First-principles data

| compound | symmetry | case | functional | remark | result | measured |
|---|---|---|---|---|---|---|
| barium holmium chloride Ba2HoCl7 | P21/c | - | r²SCAN | - | mass per unit volume 4.07 g/cc; formation energy ΔEcp relative to the most competing phases -16 meV per atom | - |
| potassium copper sulfide KCu4S4 | P-3m1 | (10-13) face | r²SCAN | - | surface energy 0.37 J m-2 | - |
| antiperovskite NTi3Tl | - | (100) face | PET-MAD, on structures that it relaxed and DFT didn't | on the Ti2N side of (100), O next to Ti, H to N | E_ads(dissociated H2O, adjacent fragments, MLIP//MLIP) -1.79 eV | - |
| scandium titanium oxide Sc3TiO6 | Ia-3 | - | r²SCAN | - | shear elastic modulus 80 GPa; modulus of elasticity 211 GPa | - |
| copper hafnium nitride CuHf6N4 | Cmcm | - | r²SCAN | - | bulk elastic modulus 223 GPa | - |
| spinel cadmium thioaluminate | Fd-3m | - | r²SCAN | - | volume per atom 19.5 A^3/atom | CdAl2S4 (I-4): volume = 22.82 Å³/atom (diffraction) |
| Sr2Rh2Cu intermetallic | Immm | (001) face | r²SCAN | - | surface energy 0.66 J m-2 | - |
| Y3ZrRh4 intermetallic | P4/mmm | - | r²SCAN | - | mass per unit volume 8.23 g/cc; formation energy ΔEcp relative to the most competing phases 8 meV per atom; cohesive energy (E_coh) 5.84 eV per atom; N(EF) 0.50 per eV per atom | - |
| Hf3N2Si | P63/mmc | (10-10) face | RPBE | - | ΔE_ads of undissociated N2 at the RPBE level -0.54 eV | - |
| TaMn3 intermetallic | P3m1 | (01-11) face | r²SCAN | - | surface energy 2.43 J m-2 | - |
| GaO3Si | C2/c | - | r²SCAN+rVV10 | - | CB to CB+1 separation ΔE at the CBM k-point 0.98 eV; minimum splitting between the top two valence bands near the VBM 0.09 eV; hole effective mass in the lightest direction 2.29 mₑ; effective hole mass mh* along the direction of largest mass 10.31 mₑ; energy separation between the VBM and the opposite-spin valence band edge 0.00 eV; energy separation to the next band at the valence band maximum 1.26 eV | - |
| Sc3Rh | P63/mmc | no spin | r²SCAN+rVV10 | - | E_form -0.37 eV per atom | - |
| hafnium zinc oxide Hf3Zn3O | Fd-3m | (110) face | r²SCAN | - | surface energy 1.78 J m-2 | - |
| copper hafnium telluride Cu4HfTe4 | P-43m | neutral Cu vacancy (V_Cu), Cu-rich | r²SCAN+rVV10 | - | defect formation energy -0.27 eV | - |
| GdHg3 | P63/mmc | (11-20) surface | r²SCAN | - | surface energy 0.73 J m-2 | - |
| sodium terbium selenide NaTbSe2 | I41/amd | - | r²SCAN | - | m*_DOS,e 0.47 mₑ; DOS effective mass md* for holes 0.87 mₑ; minimum interband spacing to the next-higher band over near-edge electron states 0.83 eV; electron effective mass in the lightest direction 0.27 mₑ; m*e along the heaviest axis 1.53 mₑ; energy of the lowest opposite-spin conduction state above the conduction band minimum 0.00 eV | - |
| zircon-type ZrSiO4 | - | - | HSE06 (on a learned potential's structures, which DFT didn't relax again where its forces were small, with any size correction from that potential's own relaxations, and in HSE06's lattice) | - | HSE06-calculated migration energy Em of Cu_i along the easiest route 0.007 eV | - |
| Ba2MoN3 | P-1 | - | r²SCAN | - | net spin moment 0.00 μB per atom | - |
| Cs3Tb2Br9 | R-3c | (01-12) surface | r²SCAN+rVV10 | 4f levels left out | ionization energy 7.16 eV | - |
| lanthanum tin arsenide La2SnAs | R-3m | - | r²SCAN+rVV10 | - | bulk elastic modulus 59 GPa | - |
| ClORb3 | Pnma | - | r²SCAN+rVV10 | - | bulk elastic modulus 19 GPa | - |
| cobaltite (cobalt arsenic sulfide) | - | (100) face | RPBE | on (100), C nearest to Co, O to As, at a higher saddle than the lowest, with the bond at 1.25 Å | DFT-RPBE transition state energy for dissociative chemisorption of CO2 1.41 eV | - |
| epsilon-iron monosilicide | - | - | r²SCAN | - | elongation of the equilibrium crystal habit 1; ECS flatness 1; Wulff-shape surface energy Σγ_hkl A_hkl/ΣA_hkl 2.142 J m-2; 5 nm particle formation energy -0.092 eV per atom; equilibrium crystal shape (ECS) sphericity Ψ 0.97 | - |
| lithium barium tin sulfide Li2BaSnS4 | I-42m | - | r²SCAN+rVV10 | - | bulk elastic modulus 42 GPa | - |